Computed values

At the LDA level, HgZn3S2Te2 (R3m) shows a formation energy of -0.48 eV atom⁻¹.
At the PBEsol level, L12 Pt3Pd (keeping the Pt3Ag lattice) (remark: without LO-TO splitting) shows a top zone-centre optical mode of 197 cm-1.
In the lab, SrSnO3 (Pnma) shows a band gap of 3.93 eV. At the DD-RSH-CAM level, strontium tin oxide (SrSnO3) (R-3c) shows a computed E_gap of 4.90 eV.
At the MACE-MPA-0 (machine-learned potential) level, cesium sodium cadmium oxide (CsNaCdO2) (C2/m) shows a lowest zone-center optical phonon frequency (negative if imaginary) of 37.72 cm-1.
According to r2SCAN+rVV10, NaAgAl2S4 (I-4) has a formation energy of -1.20 eV atom⁻¹.
According to HSE06, the Ni-Au-In compound NiAu2In4 (R-3m) has a lowest zone-center optical phonon frequency (negative if imaginary) of 55.93 cm-1.
At the r2SCAN level, the Cu-Pd-In compound CuPd2In3 (P-3m1) shows a lowest zone-center optical phonon frequency (negative if imaginary) of 57.54 cm-1.
In experiments on unstrained PtN2 (Pa-3), the highest zone-centre phonon is 891 cm⁻¹ (Raman). At the r2SCAN level, PtN2 (Pa-3) (-0.75% uniaxial strain along [001]) (remark: without LO-TO splitting) shows a top zone-centre optical mode of 910 cm-1.